Computed values

## FrAsTeO6 [P312], F substituting for O, 1 in 18
HISS results
remark: doubtful: the cell isn't fully relaxed
theoretical maximum bandgap in the neighbourhood of the Fermi energy: 2.218 eV
theoretical gap between the highest occupied and lowest unoccupied levels: 2.156 eV
total magnetization of the cell: 1 μ_B
largest local magnetic moment (spin contribution): 0.182 μ_B

## strontium platinum germanide (SrPt2Ge) [P63/mmc], (11-20) slab, 10.8 Å thin film
r2SCAN results
surface formation energy: 0.98 J m⁻²

## indium rhodium fluoride (InRhF6) [R-3], Co incorporated on the Rh sublattice (CoRh), 1 out of 4
HSE06 results
theoretical gap between the highest occupied and lowest unoccupied levels: 1.447 eV
total magnetization of the cell: 4 μ_B
largest local magnetic moment (spin contribution): 3.336 μ_B

## TiNi2Al5, (100) film, about 8 Å thick (on the ordered crystal's own axes)
PBEsol results
work function φ: 4.53 eV

## intermetallic Sc2IrNi3 [R-3m], neutral Ni-site vacancy (VNi), relative to the pure elements, supercell of 24 atoms
rMS-RPBEl results
remark: doubtful: it includes the strain energy of another functional's geometry
defect formation enthalpy ΔHf: 2.15 eV

## MgZn2NiO4 [Cmmm]
HSE06 results
theoretical band gap: 3.32 eV

## Cr4GeSe8 [F-43m], neutral Cr-site vacancy (VCr), relative to the pure elements, supercell of 26 atoms
HSE06 results
remark: doubtful: it includes the strain energy of another functional's geometry
defect formation enthalpy ΔHf: 3.73 eV

## Ni3GeTe2 [P63/mmc]
r2SCAN+D3(BJ) results
formation enthalpy: -0.25 eV per atom

## Ga5Al3P5As3 [P1], Si incorporated on the Al sublattice (SiAl) (next to 1 As, 1 Ga and 2 P), 1 out of 6
r2SCAN results
lattice parameter a: 3.908 angstrom
lattice constant b: 6.763 angstrom
c: 13.21 angstrom
mean dopant-site bond length (CN = 4): 2.388 angstrom
change in average atomic volume: -0.733 %

## 1T-hafnium disulfide
DSH results
theoretical maximum bandgap in the neighbourhood of the Fermi energy: 2.120 eV
theoretical gap between the highest occupied and lowest unoccupied levels: 2.120 eV
experiment: band gap = 2.0 eV (indirect)

## RuSi4P4 [P1], Sn substituting for Si (site 2 of 4), 1 in 16
DSH+SOC results
theoretical maximum bandgap in the neighbourhood of the Fermi energy: 2.080 eV
theoretical gap between the highest occupied and lowest unoccupied levels: 2.080 eV
experiment: undoped RuSi4P4 (P1): optical gap = 1.9 eV (at an unstated temperature, by diffuse reflectance)

## V2CS2 [P-3m1], neutral C-site vacancy (v_C), relative to the pure elements, supercell of 35 atoms
MACE-MPA-0 (machine-learned potential) results
remark: doubtful: it includes the strain energy of another functional's geometry
defect formation enthalpy ΔHf: 1.17 eV

## tantalum molybdenum rhenium selenide (TaMoReSe6), As incorporated on the Se sublattice (AsSe) (next to 1 Mo and 2 Re) in a sheet, 1 out of 18
r2SCAN+D3(BJ) results
remark: doubtful
ionisation energy: 5.46 eV

## NbW3Se7Te [P3m1], neutral Se-site vacancy (VSe) (site 3 of 7), simulation box of 48 atoms
GFN1-xTB (tight binding) results
D(E) averaged from about 0.4 eV below to about 0.4 eV above EF: 0.395 states/eV per atom

## strontium cobalt ruthenium germanide (SrCoRuGe2) [I-4m2], (100) slab, 8.2 Å thin film
LDA results
EA: 4.20 eV

## niobium tungsten vanadium carbide (Nb3WV2C6) [Pm]
HSE06 results
D(E) averaged from about 0.4 eV below to about 0.4 eV above EF: 0.340 states/eV per atom

## Li2BrI [Cm], Se incorporated on the Br sublattice (SeBr) (site 1 of 2), 1 out of 12
r2SCAN results
theoretical maximum bandgap in the neighbourhood of the Fermi energy: 3.728 eV
theoretical gap between the highest occupied and lowest unoccupied levels: 0.887 eV

## alpha-As2Te3 [C2/m], Zr substituting for Te (site 1 of 3), 1 in 18
PET-OMat-S (machine-learned potential) results
remark: doubtful: it includes the strain energy of another functional's geometry
energy of substitution: 0.20 eV

## yttrium cobalt fluoride (YCoF5) [C2/c], O incorporated on the F sublattice (OF) (2-fold site), 1 out of 20
r2SCAN results
energy of substitution: 2.40 eV

## Zr5Te6 [P-3m1], Nb substituting for Zr (site 1 of 4), 1 in 15
MS1 results
remark: doubtful: it includes the strain energy of another functional's geometry
energy of substitution: 1.60 eV

## PdNi3GeSi3 [Pm], neutral Ge vacancy, 32-atom cell
r2SCAN results
D(E) averaged from about 0.4 eV below to about 0.4 eV above EF: 0.288 states/eV per atom

## PtAg2Cu3 [Pmmm], Li substituting for Ag, 1 in 12
WC results
D(E) averaged from about 0.4 eV below to about 0.4 eV above EF: 0.354 states/eV per atom

## InGa2TeSe2 [Cm]
rev-vdW-DF2 results
atomic volume: 28.5 Å³ per atom

## manganese dioxide [Fd-3m]
N12-SX results
remark: not the ground state
magnetic moment: 1.00 μB/atom

## strontium aluminum hafnium oxide (Sr3Al2Hf3O12) [R3]
HSE06 results
theoretical maximum bandgap in the neighbourhood of the Fermi energy: 5.806 eV
theoretical gap between the highest occupied and lowest unoccupied levels: 5.806 eV

## intermetallic Pd13Sn2 [P-1], (001) slab, 15.4 Å thin film
r2SCAN results
work function φ: 4.69 eV

## scandium indium oxide (ScInO) [R-3m], (10-11) slab, 5.9 Å thin film
r2SCAN results
work function φ: 3.57 eV

## In2AlGa2As4Sb [Cm]
HSE06 results
crystallographic density Dx: 5.180 g/cc
average nearest-neighbour interatomic distance: 2.508 angstrom
lattice parameter a: 21.83 angstrom
lattice constant b: 4.197 angstrom
c: 5.943 angstrom
β (conventional cell): 105.8 degrees

## NbNO [C2/m]
PBEsol results
atomic volume: 13.4 Å³ per atom
experiment: NbNO (P21/c): volume = 10.65 Å³/atom (diffraction)

## HgTlCl, (100) film, about 9 Å thick (on the ordered crystal's own axes)
PBEsol results
theoretical band gap: 1.22 eV

## intermetallic CoFe [P-6m2], Al incorporated on the Fe sublattice (AlFe), 1 out of 18
PBEsol+DMFT results
maximum PM-phase persistent d-shell moment: 1.665 μ_B
instantaneous d-shell moment (maximum over sites): 2.335 μ_B

## intermetallic Fe9Al2Ga [P-3m1]
PBEsol+DMFT results
maximum PM-phase persistent d-shell moment: 1.731 μ_B
instantaneous d-shell moment (maximum over sites): 2.297 μ_B